DFT results

| compound | space group | functional | remark | net moment [μB/atom] | measured |
|---|---|---|---|---|---|
| IrV₃O₉ | C2/c | r2SCAN+U | - | 0.00 | - |
| In₄Se₃ | Pnnm | DFT (PBEsol) | - | 0.00 | - |
| Y2Hf2O5S2 | I4/mmm | r2SCAN meta-GGA | - | 0.00 | - |
| MgO2 | Pa-3 | r2SCAN meta-GGA | - | 0.00 | - |
| CrIrO₄ | I4₁md | r2SCAN meta-GGA | the magnetic order is undecided | 0.19 | - |
| L12 MnPt₃ | Pm3̄m | r2SCAN meta-GGA | - | 1.14 | net moment = 1.01 μB/atom (give or take 0.08, on a bulk sample) |
| Sr3Nb5O15 | C2/m | r2SCAN meta-GGA | - | 0.00 | - |
| Zr₂AsTe | R3m | r2SCAN meta-GGA | - | 0.00 | - |
| Fe₃P | Fm3̄m | r2SCAN meta-GGA | - | 1.56 | Fe3P (I-4): saturation moment per atom = 1.44 μB (saturation, extrapolated) |
| Ba₂S₃ | I4₁md | r2SCAN meta-GGA | - | 0.00 | - |
| CaLaZn₁₀ | Pmmm | r2SCAN meta-GGA | - | 0.00 | - |
| ScAs₅O₁₄ | Pnma | r2SCAN meta-GGA | - | 0.00 | - |
| Sc₆Zr₂O | P3̄m1 | r2SCAN meta-GGA | - | 0.00 | - |
| C15 HfMo₂ | - | r2SCAN meta-GGA | - | 0.00 | - |
| Ba₅As₃ | P6₃/mcm | r2SCAN meta-GGA | the magnetic order is undecided | 0.12 | - |
| laihunite (Fe₃Si₂O₈) | - | r2SCAN+U | - | 0.00 | - |
| HoTiGe | P4/nmm | r2SCAN meta-GGA | 4f moments left out | 0.16 | - |
| Y₈P₄S₃ | C2/m | r2SCAN meta-GGA | - | 0.00 | - |
| HfZrSeS₅ | Pm | r2SCAN meta-GGA | - | 0.00 | - |
| Y3Ni6Ga2 | Im-3m | r2SCAN meta-GGA | - | 0.00 | - |
| CaGa₂O₄ | Fd3̄m | r2SCAN+U | - | 0.00 | - |
| Zr₈Sn₄CN₃ | P3̄m1 | r2SCAN meta-GGA | - | 0.00 | - |
| In₆TeO₁₂ | R3̄ | r2SCAN meta-GGA | - | 0.00 | - |
| Li₈Ag | I4/mmm | r2SCAN meta-GGA | - | 0.00 | - |